Rb3TaTeSePo2 in Cm was studied in r²SCAN, where its volume equals 44 Å³/atom. Within r²SCAN, ordered Cd$_{1.5}$Zn$_{1.5}$OTe$_{2}$ in Cm, #8 is found to have a volume of 26 Å³/atom. HfSi3CGe3 in R3m was studied in PET-OMat-S (machine-learned potential), where its volume equals 20 Å³/atom. BaSrPt in I4mm was studied in PBEsol, where its volume equals 34 Å³/atom. Within r²SCAN, ScGaAl2N4 in P3m1 (+0.5% uniaxial strain along [0001]) is found to have a volume of 12 Å³/atom. Within r²SCAN, MnPd in P4/mmm, #123 is found to have a volume of 15 Å³/atom. When it is measured, the volume is 14.84 Å³/atom (diffraction). Within HSE06+D3(BJ), TiReS3Se in P3m1 is found to have a volume of 18 Å³/atom. Within r2SCAN+D3(BJ), layered perovskite K$_{2}$SrTa$_{2}$O$_{7}$ is found to have a volume of 14 Å³/atom. In the lab, it shows a volume of 14.42 Å³/atom (diffraction). ordered Cd$_{0.6}$Hg$_{0.4}$S$_{0.8}$Te$_{0.2}$ in Imm2, #44 (at 2 GPa) was studied in PET-MAD-S 1.6 (machine-learned potential), where its volume equals 26 Å³/atom. Within LDA, HfNb$_{2}$Mo$_{3}$ in Cmmm, #65 is found to have a volume of 16 Å³/atom. Within PET-OMat-S (machine-learned potential), La6BiPSe4 in C2/m is found to have a volume of 30 Å³/atom. Within MACE-MPA-0 (machine-learned potential), Au$_{2}$SbSn in Pm, #6 is found to have a volume of 23 Å³/atom. Within r2SCAN-L, LiAlSn$_{2}$O$_{6}$ in R3, #146 is found to have a volume of 11 Å³/atom. Within PBEsol, Sn6STe5 in P-3m1 (at 2 GPa) is found to have a volume of 29 Å³/atom. Within r²SCAN, Ga$_{3}$PSb$_{2}$ in I$\bar{4}$m2, #119 (at 1.5 GPa) is found to have a volume of 25 Å³/atom. CaAuZn2Si in I4mm (-3.6% uniaxial strain along [100]) was studied in r2SCAN+SOC, where its volume equals 18 Å³/atom. Within PBEsol, SnPtSe4 in P2/m is found to have a volume of 24 Å³/atom. Within r²SCAN, hexagonal diamond Si in P63/mmc is found to have a volume of 20 Å³/atom. As measured, Si (Fd-3m) has a volume of 20.02 Å³/atom (diffraction). Within vdW-DF-cx, ordered Li$_{0.5}$Na$_{0.5}$AlS$_{2}$ in I$\bar{4}$, #82 (remark: doubtful: it relaxed to a cell whose proportions differ from the given one's by over 8%) is found to have a volume of 21 Å³/atom. NbPtAl2 in P4/mmm (-1.5% uniaxial strain along [001]) was studied in SevenNet-l3i5 (machine-learned potential), where its volume equals 16 Å³/atom. Within r²SCAN, LaCN$_{2}$F in Cmcm, #63 is found to have a volume of 13 Å³/atom. Within HSE12, Cu$_{3}$Ag$_{3}$O$_{2}$ in P1, #1 is found to have a volume of 13 Å³/atom. Sr2AuN in R-3m was studied in PET-MAD-S 1.6 (machine-learned potential), where its volume equals 24 Å³/atom. As measured, Sr2AuN (Cmcm) has a volume of 23.61 Å³/atom (diffraction). Within PET-OMAD-S (machine-learned potential), Li2Pb2S3 in C2/m is found to have a volume of 22 Å³/atom.